{"compound": "LaNi2Ge2", "space_group": "I4/mmm", "method": "DFT-PBE", "ρλ along the c-axis [10⁻¹⁶ Ω m²]": 9.677}
{"compound": "ZnGeN₂ (zinc germanium dinitride)", "space_group": "P6̄m2", "system": "at 1 GPa", "method": "vdW-DF-cx", "volume [A^3/atom]": 12.4, "expt.": "ZnGeN2 (Pna21) at ambient pressure: volume 11.40 Å³/atom (diffraction)"}
{"compound": "HfSi₅N₈", "space_group": "I4̄", "method": "HSE06@PBE", "computed energy gap [eV]": 4.79}
{"compound": "ordered In₀.₇₅Ga₀.₂₅N", "space_group": "P3m1", "system": "-0.5% biaxial strain in the (0001) plane", "method": "GFN1-xTB (tight binding)", "E_strain [meV atom⁻¹]": 0.359, "average in-plane stress (σxx + σyy)/2 (tensile > 0) [GPa]": -0.720}
{"compound": "HfWCSn", "space_group": "R3m", "method": "DFT-r2SCAN", "computed energy gap [eV]": 0.00}
{"compound": "BO₂N", "space_group": "Pmm2", "method": "DFT (LDA)", "remark": "doubtful: it relaxed to a cell whose proportions differ from the given one's by over 8%", "volume [A^3/atom]": 8.3}
{"compound": "B2 ScAl", "system": "-1.5% biaxial strain in the (001) plane, other dimensions held", "method": "PW91", "N(E) within ~0.2 eV of EF [states/eV per atom]": 0.387, "average Fermi velocity [10⁵ m/s]": 4.442}
{"compound": "Al2AsSb", "space_group": "P-4m2", "method": "DFT-r2SCAN", "bulk modulus [GPa]": 64}